HSE06 run on Na2ThF6 (P-62m), (10-10) face, slab thickness = 5.2 Å finished: computed E_g^dir = 8.326 eV
PBEsol run on NiTeSe (P3m1), (11-20) face, slab thickness = 9.2 Å finished: work function Φ = 4.81 eV
PBEsol run on GeSi2 (P3m1), arsenic dopant on a silicon site (As_Si) (next to 4 Si), 1 out of 36 finished: substitutional energy = 0.41 eV
optB88-vdW run on Nb2SSe3 (P3m1), P substituting for S, 1 in 4 finished: electronic DOS in a window of about ±0.4 eV centered on the Fermi energy = 0.633 states/eV per atom
vdW-DF-cx run on HfSSe (P3m1), nanosheet, 3-layer-thick film (remark: doubtful) finished: valence band maximum below the vacuum level = 5.43 eV
PBE run on GaAlPN (I212121) finished: E_f = -0.58 eV/atom
PBEsol run on hafnium titanate (HfTiO4) (I41/a) finished: computed E_g = 3.20 eV [lab value: HfTiO4 (orthorhombic, Pbcn): optical gap 3.42 eV (film, as deposited, indirect allowed transition, XPS Hf:Ti 0.48:0.52, optical absorption)]
LDA run on matlockite-type BaFCl, (100) face, slab thickness = 11.1 Å finished: computed E_g = 4.90 eV
HSE06@PBE run on stishovite (silica), (100) face, slab thickness = 6.3 Å finished: computed E_g = 6.61 eV [lab value: bulk SiO2 (P42/mnm): optical gap 8.75 eV (single crystal, 290 K, optical absorption threshold)]
PBE run on B20 manganese monosilicide (P213) finished: E_f = -0.47 eV/atom [lab value: formation enthalpy -14.48 kcal/mol (298 K)]
LDA run on thenardite (sodium sulfate), (001) face, slab thickness = 6.2 Å finished: valence band maximum below the vacuum level = 7.16 eV
r2SCAN+rVV10 run on C40 tantalum disilicide (P6422), (0001) face, slab thickness = 10.9 Å finished: electronic DOS in a window of about ±0.2 eV centered on the Fermi energy = 0.657 states/eV per atom
r2SCAN run on CoPt2Cu (Pmmm), (110) face, slab thickness = 6.5 Å finished: magnetic moment = 0.69 μB per atom
PBE run on LiNiAl2 (Fm-3m), (110) face, slab thickness = 6.2 Å finished: electronic DOS in a window of about ±0.2 eV centered on the Fermi energy = 0.422 states/eV per atom
PBE run on Cd5S3Se2 (Cm), neutral cadmium on the selenium site (Cd_Se) (site 1 of 2), 30-atom supercell, referenced to the pure elements finished: formation enthalpy = 3.35 eV
LDA run on Al3P2As (P3m1), (11-20) face, slab thickness = 3.9 Å finished: valence band maximum below the vacuum level = 6.06 eV